First-principles data

MgZnSiS$_{4}$ in Imma / LDA (remark: doubtful: it includes the strain energy of another functional's geometry) / E$_{f}$: -0.86 eV atom⁻¹
zinc-blende SnGe / PBEsol / E$_{f}$: 0.03 eV atom⁻¹
Al2InGa3As6 in P31m / PBEsol / E$_{f}$: -0.32 eV atom⁻¹
Ta$_{3}$Ge$_{2}$Si$_{4}$ in C2 / PBE / E$_{f}$: -0.37 eV atom⁻¹
Al2O3 in Pbcn / PBE / E$_{f}$: -2.93 eV atom⁻¹ [observed: Al2O3 (corundum (α), R-3c): formation enthalpy = -3.4612 eV/atom (298 K)]
TaNbSe$_{5}$ in P2/m / PBEsol / E$_{f}$: -0.36 eV atom⁻¹
zinc telluride (ZnTe) / PET-OMAD-S (machine-learned potential) / E$_{f}$: -0.40 eV atom⁻¹ [observed: formation enthalpy = -28.1 kcal/mol (298 K)]
arsenious oxide (As$_{2}$O$_{3}$) in Fdd2, nanosheet, 1 layer thick / PBE+D3(BJ) / E$_{f}$: -1.14 eV atom⁻¹
Cd$_{3}$Pr in Fm$\bar{3}$m / MACE-MPA-0 (machine-learned potential) (remark: not the ground state) / E$_{f}$: -0.32 eV atom⁻¹ [observed: formation enthalpy = -155.2 kJ/mol (298 K, solution calorimetry in liquid Sn)]
Mo$_{4}$S$_{3}$Se$_{2}$Te$_{3}$ in Pm / PBE+D3(BJ) / E$_{f}$: -0.64 eV atom⁻¹
Nb$_{4}$CN$_{3}$ in Pm$\bar{3}$m / MACE-MPA-0 (machine-learned potential) / E$_{f}$: -0.81 eV atom⁻¹
BaPbHfZrO6 in Pmmm / PBEsol / E$_{f}$: -3.02 eV atom⁻¹
Cd$_{4}$S$_{2}$TeSe in Pm / PET-OMAD-S (machine-learned potential) / E$_{f}$: -0.54 eV atom⁻¹
stannic sulfide (SnS$_{2}$) in Pa$\bar{3}$ / optB88-vdW / E$_{f}$: -0.28 eV atom⁻¹ [observed: SnS2 (P-3m1): formation enthalpy = -0.5783 eV/atom (298 K)]
Sn$_{2}$S$_{3}$Se, nanosheet / PET-OMAD-S (machine-learned potential) / E$_{f}$: -0.40 eV atom⁻¹
GeSn$_{5}$N$_{8}$ in Pm / PBE / E$_{f}$: 0.33 eV atom⁻¹